DFT results

## ordered Na0.5Li0.5Cl (space group P4/mmm, no. 123), (001)-plane biaxial strain: -1.5%
GW (G0W0 from PBE) results
calculated direct band gap: 8.306 eV

## Ti5Ga4 (space group P63/mcm, no. 193), (0001)-plane biaxial strain: -2.4%
r2SCAN results
DOS within ~0.4 eV of E_F: 0.948 states/eV per atom
energy relative to the unstrained structure: 17.30 meV/atom
direction-averaged in-plane stress σ_ip (positive for tension): -7.728 GPa

## NdOCl (space group Cmme, no. 67)
PBE results
remark: doubtful
hole effective mass (harmonic mean over directions): 9.077 m_0

## gamma-Ca2SiO4 (space group Pnma, no. 62), (001)-plane biaxial strain: -4.5%
r2SCAN results
m_e*: 0.59 m_0

## PdTe (space group R-3m), on the lattice of PtTe
PBE results
calculated energy gap: 0.00 eV
observed: unstrained PdTe (P63/mmc): band gap = 0 eV (a metal, no gap)

## NiTi2 (space group Fm-3m, no. 225)
PBEsol results
volume: 16.0 Å³/atom
observed: NiTi2 (Fd-3m): volume = 14.94 Å³/atom (diffraction)

## LiRhPtBi (space group F-43m, no. 216), at 3 GPa
PBE results
volume: 16.6 Å³/atom

## SnSi2 (space group Imm2, no. 44), shear strain of +1.12% between the [010] and [001] directions
r2SCAN results
calculated direct band gap: 0.855 eV

## CaMn2Pb2 (space group I4/mmm, no. 139), AFM, alternating (110) planes
WC results
net magnetization: 0.00 Bohr magnetons per atom

## VCd2Ge (space group P4/mmm)
SevenNet-l3i5 (machine-learned potential) results
elastic tensor component C44: 10.93 GPa
Poisson's ratio (Voigt–Reuss–Hill average): 0.429
longitudinal wave velocity of the polycrystalline aggregate: 3.203 km/s
v_t (polycrystal): 1.131 km/s
elastic-constant Debye temperature T_D: 144.7 K

## HfZrC2 (space group P4/mmm), -0.5% uniaxial strain along [001]
PBE results
cell parameter a: 3.313 Å
lattice constant c: 4.656 Å
mass per unit volume: 9.544 g/cm^3
average distance from each atom to its closest neighbor: 2.328 Å
minimum first-shell distance around Hf: 2.328 Å
maximum first-shell bond length around hafnium: 2.343 Å

## Ti3GeO8 (space group Cm, no. 8)
GFN1-xTB (tight binding) results
remark: doubtful: it relaxed to a cell whose proportions differ from the given one's by over 8%
volume: 10.3 Å³/atom